- GaIn5Se6 (No. 8), 2D form, 2 layers thick: HSE06@PBE theoretical band gap 1.72 eV
- CuPt-ordered In0.5Al0.5P(11-20), d_slab = 4.0 Å: GGA-PBEsol theoretical band gap 1.96 eV [experimental value: In0.5Al0.5P (zincblende random alloy, F-43m): smallest direct gap = 2.6 eV (film, low-temperature optical absorption)]
- ordered Mg0.5Zn0.5O (No. 115): GW (G0W0 from PBEsol) theoretical band gap 3.74 eV [experimental value: Mg0.5Zn0.5O (alloy): band gap = 4.5 eV (film)]
- TiGeSi (C2/c), (001) surface, 6.5 Å film: PW91 theoretical band gap 0.00 eV
- CuPt-ordered GaP0.5As0.5(11-20) (No. 160), d_slab = 5.9 Å: GGA-PBEsol theoretical band gap 0.20 eV [experimental value: bulk GaP0.5As0.5 (alloy, F-43m): band gap = 2.05 eV]
- wurtzite CdSe (P63mc), (10-10) surface, 18.7 Å film: optB88-vdW theoretical band gap 0.89 eV [experimental value: bulk CdSe (P63mc): band gap = 1.7 eV (300 K)]
- Ba6N2BiSb (No. 187): RPBE theoretical band gap 0.83 eV
- AgKTe (No. 129): HSE theoretical band gap 1.63 eV
- gamma-YDS(010), d_slab = 5.4 Å: HSE06@PBE theoretical band gap 5.41 eV
- 3R-MoS2 (R3m), sheet, 2 layers: DFT-LDA theoretical band gap 1.14 eV
- Ga3Te2Se (C2/m): HSE06@PBE theoretical band gap 1.52 eV [experimental value: Ga3Te2Se (alloy, C2/m): band gap = 1.78 eV (nanostructure, room-temperature photoluminescence)]
- Be3ZnS2Te2 (R3m), (11-20) surface, 5.8 Å film: HSE theoretical band gap 2.40 eV
- Al2PAs (P3m1), (11-20) surface, 3.9 Å film: HSE06@PBE theoretical band gap 2.85 eV
- ordered Sn0.5Si0.5O2(110) (No. 20), d_slab = 5.1 Å: GGA-PBEsol theoretical band gap 2.67 eV
- LiScO2 (P41212), (001) surface, 9.9 Å film: HSE theoretical band gap 4.60 eV
- HP3-silicon(IV) sulfide(110), d_slab = 9.7 Å: HSEsol theoretical band gap 3.44 eV